We ran rev-vdW-DF2 on AsCl3 (arsenic trichloride) (R-3) and found that its lowest optical phonon at the zone centre (negative if imaginary) is 52.87 cm⁻¹.
When WP (I41md) is calculated with HSE06, the volume is 14.3 Å³ per atom. When WP (Pnma) is measured, the volume is 14.39 Å³/atom (diffraction).
When Kr (P63/mmc) is calculated with LDA, the shear modulus (Hill average) is 3.25 GPa, the Young's modulus (Hill average) is 8.44 GPa, the energy relative to the fcc structure is -0.01 meV/atom and the Poisson's ratio (Hill average) is 0.297.
When CrPtGa (P3m1) is calculated with HSE06, the net magnetic moment is 1.41 μB per atom.
We ran PBEsol on BeCdPb2As4 (I-4) and found that its volume is 26.0 Å³ per atom.
We ran PBEsol+D3 on Ga2TeSe (P-3m1) (P-3m1 order with 0% unlike pairs) (remark: doubtful: it includes the strain energy of another functional's geometry) and found that its energy relative to the P63mc order is 5.902 meV/atom.
When Nb3Si2 (P4/mbm) (-2% biaxial strain in the (110) plane) is calculated with r²SCAN, the theoretical band gap is 0.00 eV.
When CrWPt6 (P-6m2) is calculated with PBEsol, the theoretical band gap is 0.00 eV.
We ran HSE06 on Mg2Ti4CN (P-3m1) (-1% uniaxial strain along [0001]) and found that its density of states within about 0.2 eV of the Fermi level is 0.404 states/eV per atom.
When L10 NiFe (+2.25% axial strain along [110] at fixed cross-section) is calculated with PBEsol, the density of states within about 0.2 eV of the Fermi level is 0.649 states/eV per atom, the mean Fermi velocity is 4.585 10⁵ m/s, the spin polarisation near the Fermi level is -36.46 %, the largest spin moment on one atom is 2.590 μB, the energy relative to the unstrained cell is 4.589 meV/atom and the uniaxial stress, positive in tension is 5.949 GPa. Experiment gives unstrained Fe0.5Ni0.5 (alloy, Fm-3m) an ordered moment of 2.54 μB (single crystal, for Fe, 300 K, disordered, neutron scattering).
We ran PET-MAD-S 1.6+D3(BJ) (machine-learned potential) on ZrSnPtS6 (P3m1) ((0001) plane strained biaxially by +1%) and found that its volume is 21.4 Å³ per atom.
We ran r²SCAN on CaAg2SnTe4 (I-42m) and found that its formation energy is -0.53 eV per atom.
When Cr8Co (I4/mmm) ((001) plane strained biaxially by +3%) is calculated with r²SCAN (remark: doubtful), the volume is 11.8 Å³ per atom.
We ran PBEsol+DMFT on WMoRuCo3 (R3m) and found that its largest lasting moment of a d shell in the paramagnet is 0.452 μB, its largest instantaneous moment of a d shell is 1.804 μB and its mass enhancement of the quasiparticles is 1.504.
We ran PET-OMAD-S (machine-learned potential) on Li4Sr4Bi3Sb (I4mm) (+1.5% [100] uniaxial strain) and found that its energy relative to the unstrained cell is 1.125 meV/atom and its uniaxial stress, positive in tension is 0.827 GPa.
We ran vdW-DF-cx on C7H4NiO2S7 (C2/c) (at 1 GPa) and found that its theoretical band gap is 0.46 eV.
We ran PBEsol on Mn2Ga5 (P4/mbm) ((110) plane strained biaxially by +3.6%) and found that its volume is 14.9 Å³ per atom. As measured, unstrained Mn2Ga5 (P4/mbm) has a volume of 15.19 Å³/atom (293 K, diffraction).
When ZnO (zinc oxide) (P3m1) (+2.4% [11-20] uniaxial strain) is calculated with r²SCAN, the lattice constant a is 3.221 Å, the lattice constant c is 13.06 Å, the density is 5.660 g/cm³, the mean distance to the nearest neighbour is 1.979 Å, the shortest distance from O to its first shell of neighbours is 1.977 Å and the longest distance from O to its first shell of neighbours is 1.982 Å. In the lab, unstrained ZnO (zincite, P63mc) shows a density of 5.606 g/cm³.
We ran PET-OMat-S (machine-learned potential) on B3P2As (Pmm2) and found that its volume is 12.5 Å³ per atom.
When Zr4AgIn3 (P4/mmm) is calculated with SevenNet-0 (machine-learned potential), the shear modulus (Hill average) is 23.10 GPa, the Young's modulus (Hill average) is 64.46 GPa, the elastic constant C11 is 121.1 GPa, the elastic constant C12 is 82.52 GPa, the elastic constant C13 is 98.79 GPa and the elastic constant C33 is 133.2 GPa.
We ran PBEsol on Ir2NiCu2Al5 (Cm) (lattice parameters set to Co2NiCu2Al5 values) and found that its density of states within about 0.2 eV of the Fermi level is 0.352 states/eV per atom.
When SrFeAlSe4 (P4/nbm) (at a pressure of 1 GPa) is calculated with PBEsol, the change in volume is -2.917 %.
When HgAsP (C2) (-2.4% [010] uniaxial strain) is calculated with PBEsol, the density of states within about 0.2 eV of the Fermi level is 0.296 states/eV per atom and the uniaxial stress, positive in tension is -2.841 GPa.
When C4H16Cl4FeN2 (P21/c) (at a pressure of 1.5 GPa) is calculated with r2SCAN+D3(BJ) (remark: without LO-TO splitting), the highest zone-center phonon frequency is 3357 cm⁻¹.
When Ti3GaN (Cmcm) is calculated with r²SCAN, the elastic Debye temperature is 627.2 K.
When TlAuCdS2 (P2/c) is calculated with LDA (remark: without LO-TO splitting), the highest zone-center phonon frequency is 336 cm⁻¹.
When Mn3Ni (Pm-3n) is calculated with PET-OMat-S (machine-learned potential) (remark: without LO-TO splitting), the highest zone-center phonon frequency is 295 cm⁻¹.
We ran r2SCAN+rVV10 on Ni5GaP (P4/mmm) and found that its density of states within about 0.2 eV of the Fermi level is 0.171 states/eV per atom.
We ran PET-OMat-S (machine-learned potential) on Ti2Ir2Co2ZnGa (P-4m2) and found that its lowest optical phonon at the zone centre (negative if imaginary) is 92.95 cm⁻¹.
When rock-salt indium phosphide (Fm-3m) is calculated with r2SCAN+rVV10, the density of states within about 0.2 eV of the Fermi level is 0.497 states/eV per atom and the mean Fermi velocity is 7.162 10⁵ m/s.
We ran r²SCAN on Ni3Mg (I4/mmm) (lattice parameters set to Pd3Mg values) and found that its mean Fermi velocity is 2.513 10⁵ m/s, its spin polarisation near the Fermi level is -66.53 % and its largest spin moment on one atom is 0.830 μB.
When α-Y2Si2O7 (P-1) (+1% uniaxial strain along [001], other dimensions held) is calculated with B3PW91, the theoretical band gap is 6.82 eV.